Computed values

NbRbS₂ [P6₃/mmc, #194] by r²SCAN → dielectric factor 1/ε∞ − 1/ε_0 in the Fröhlich cooling rate 0.0165
OsRu₃Si₄ [R3, #146] by r²SCAN → volume 13.1 Å^3/atom
ScAgSe₂ [P-42₁m, #113] by r²SCAN → volume 21.9 Å^3/atom
M'-fergusonite TaErO₄ by HSE (remark: 4f levels left out) → computed electronic band gap 5.89 eV
CoMoB₄ [P-6m2, #187] by a learned potential, Reuss's bound at 300 K, on a structure that the potential relaxed and DFT didn't → KR (300 K, MLIP) 257.1 GPa
Ga₂SrAs₂ [R-3m, #166] by r²SCAN → magnetic moment 0.00 Bohr magnetons per atom
RuPS [P2₁/c, #14] by HSE → computed electronic band gap 1.24 eV
NbRh3 [Pm-3m] by r²SCAN → volume 14.4 Å^3/atom; vs experimental value: volume = 14.34 Å³/atom (diffraction)